orthorhombic YScAlN3 (Imm2, orthorhombic), uniaxially strained by +3.6% along [001] / DFT (LDA) (remark: doubtful: the gap is so narrow that the bands may be inverted) / hole effective mass m_h* harmonically averaged over directions: 0.398 m₀
rhombohedral NaAsF4 (R-3m, rhombohedral), constrained to the NaSbF4 lattice / HSE06@PBE / calculated band gap E_g: 5.22 eV
monoclinic Hf4SSe7 (Cm, monoclinic), +2.4% isotropic strain within the (100) plane / PBE+D3(BJ) / maximum first-shell Se–neighbour separation r_max: 2.702 Å / lattice strain Δd/d_0 of the (100) planes: -1.012 %
monoclinic SnSi9C2 (Cm, monoclinic), uniaxially strained by -1% along [010] / PET-OMat-S (machine-learned potential) / average volume per atom: 17.4 Å³ per atom
CdSbS2Br (C2/m), +3% uniaxial strain along [100], other dimensions held / PET-MAD-S 1.6 (machine-learned potential) / strain energy: 3.237 meV atom⁻¹ / uniaxial tensile stress (negative in compression): 1.304 GPa
monoclinic Te (C2/m, monoclinic) / PW91 (remark: doubtful) / electronic DOS in a window of about ±0.2 eV centered on the Fermi energy: 0.261 states/eV per atom
WVS2Te2, freestanding sheet, biaxially strained in plane by -1.5% / DFT-PBE (remark: doubtful) / work function Φ: 4.54 eV
beta-SnF2 (P2_12_12_1, orthorhombic) / DFT-PBEsol / average volume per atom: 17.5 Å³ per atom [measured: volume 18.11 Å³/atom (diffraction)]